## Al2Si2O7 (C2/c)
DFT (r2SCAN) results
compression modulus: 146 GPa

## V4 Zn5 (I4/mmm, tetragonal)
DFT (r2SCAN) results
average volume per atom: 14 Å³ per atom
measured: volume = 14.22 Å³/atom (diffraction)

## ScZnAl (Immm)
DFT (r2SCAN) results
ΔH$_f$: -0.5 eV atom⁻¹

## Ga1 O1 Zr3 (Cmcm, orthorhombic)
DFT (r2SCAN) results
average volume per atom: 17 Å³ per atom

## CuMg2GaS4 (I-42m)
hybrid DFT (HSE06) results
calculated direct band gap: 2.96 eV
calculated band gap in the presence of spin-orbit coupling: 2.95 eV

## Tl2Ag2ThSe4 (C2/m)
hybrid DFT (HSE06) results
calculated energy band gap: 1.6 eV

## Al2 B2 Ba1 O7 (R32, rhombohedral)
diffusion Monte Carlo on cohesion (with LDA's fixed nodes, against r2SCAN) results
DMC correction to E$_{coh}$: -0.05 eV atom⁻¹

## cation-ordered orthorhombic ZnTiN$_2$
DFT (r2SCAN) results
shear modulus of elasticity: 61 GPa
Young's modulus (Y): 163 GPa